First-principles data

iron vanadate (No. 65) / GGA-PBEsol / N(E) within ~0.2 eV of EF: 0.671 states/eV per atom / near-EF spin polarization: -67.35 % / largest on-site spin moment: 1.351 Bohr magnetons; vs observed: FeVO4 (P-1): ordered moment 4.51 μB (for Fe, the largest of three sites, along the ellipse's major axis, at 2 K, by neutron diffraction)
RhCo4 (No. 166), [0001] axis strained uniaxially by +1.5% / SCAN / N(E) within ~0.2 eV of EF: 0.771 states/eV per atom / near-EF spin polarization: -63.05 % / largest on-site spin moment: 1.986 Bohr magnetons